PET-OMat-S (machine-learned potential) gives Si2GeN4 (P1) (ε_[010] = +0.5%, uniaxial) a volume of 11.4 Å³ per atom.

PET-OMat-S (machine-learned potential) predicts that NbHfO4 (P-4m2) (ε_[001] = -1%, uniaxial) has a volume of 11.0 Å³ per atom.

Experiment gives unstrained Mn2Sb (P4/nmm) a volume of 18.17 Å³/atom (diffraction). DFT (PBE) gives Cu2Sb-type Mn2Sb (ε_[001] = +3%, uniaxial) a volume of 16.7 Å³ per atom.

CHGNet 0.3.0+D3(BJ) (machine-learned potential) gives AlGaScN3 (I4mm) ((001)-plane biaxial strain: -2%) a volume of 9.6 Å³ per atom.